We ran HSE06 on La$_2$CrIr$_3$P$_4$ in P-4m2 and found that its calculated band gap is 0.0 eV.

When HgSb$_2$SeSCl$_2$ in Cm (-2% isotropic strain within the (100) plane) is calculated with HSE06, the volume is 31 Å³ per atom.

Experiment gives unstrained NiMn (Pm-3m) a volume of 13.23 Å³/atom (diffraction). When β-NiMn (-0.5% isotropic strain within the (001) plane) is calculated with MEAM (force field), the volume is 12 Å³ per atom.

When TiTaRe$_3$ in Fmm2 (at p = 10 GPa) is calculated with PET-OMat-S (machine-learned potential), the volume is 15 Å³ per atom.